## Ga2 Mg2 O5 in P6<sub>3</sub>/mmc, No. 194
GGA-PBEsol results
remark: doubtful
hole mass (harmonic mean over directions): 1.784 m_e

## Ba2 H3 N3 Sr4 in C2/m, No. 12, (010) in-plane biaxial strain of +1.5%, no out-of-plane cell relaxation
GGA-PBEsol results
remark: doubtful
hole mass (harmonic mean over directions): 1.648 m_e

## As1 O6 Y3 in R-3, No. 148
GGA-PBEsol results
remark: doubtful
hole mass (harmonic mean over directions): 2.346 m_e

## F6 Mn2 Sn1 in P-31m, No. 162
r²SCAN results
hole mass (harmonic mean over directions): 2.563 m_e
largest spin moment on one atom: 4.608 μB

## C4 Hf1 Si1 Zr2 in P3m1, No. 156
GGA-PBEsol results
hole mass (harmonic mean over directions): 1.171 m_e

## Cu1 La1 O1 Se1 in P4/nmm, No. 129
DFT-LDA results
hole mass (harmonic mean over directions): 0.549 m_e
experimental value: Cu1 La1 O1 Se1 (P4/nmm): hole mass 1.6 m_e (film, 1.7e+21 carriers per cm³, Mg-doped, degenerate, Drude analysis with Hall data, free-carrier absorption)

## KTaI6 in C2/m
MGGAC results
hole mass (harmonic mean over directions): 1.680 m_e

## C<sub>5</sub>H<sub>3</sub>I<sub>2</sub>N in Fmm2, No. 42, under 1 GPa
rVV10 results
hole mass (harmonic mean over directions): 0.857 m_e

## Rb2 Sn1 Te4 Zn1 in I-42m, No. 121
AK13 results
hole mass (harmonic mean over directions): 1.008 m_e

## Mg1 Pb1 Te6 Zn4 in P3m1, No. 156
r²SCAN results
hole mass (harmonic mean over directions): 0.378 m_e

## 2H-CuAlO2 in P63/mmc
vdW-DF-C09 results
remark: doubtful
hole mass (harmonic mean over directions): 8.997 m_e
experimental value: CuAlO2 (delafossite 3R, R-3m): hole mass 0.6 m_e (single crystal, in the basal plane, 300 K, ARPES)

## At2 Sn1 in P6<sub>3</sub>mc, No. 186
mBJ+SOC results
hole mass (harmonic mean over directions): 0.294 m_e

## Ge1 H12 Si1 Sr2 in R-3m, No. 166, (0001) in-plane biaxial strain of +2.4%, no out-of-plane cell relaxation
SOGGA results
remark: doubtful
hole mass (harmonic mean over directions): 0.597 m_e

## Al2 K2 S3 Te1 in C2, No. 5, using the Ag<sub>2</sub>Al<sub>2</sub>S<sub>3</sub>Te cell parameters
GGA-PBEsol results
hole mass (harmonic mean over directions): 0.779 m_e

## Al2 N5 Sc2 Y1 in C2/m, No. 12, (001) in-plane biaxial strain of +1%, no out-of-plane cell relaxation
r²SCAN results
hole mass (harmonic mean over directions): 0.479 m_e
energy relative to the unstrained cell: 3.288 meV/atom
mean in-plane stress, positive in tension: 5.035 GPa

## Cs4TaNb3N8 in P-4
r²SCAN results
hole mass (harmonic mean over directions): 0.642 m_e
median energy of the optical transitions: 4.936 eV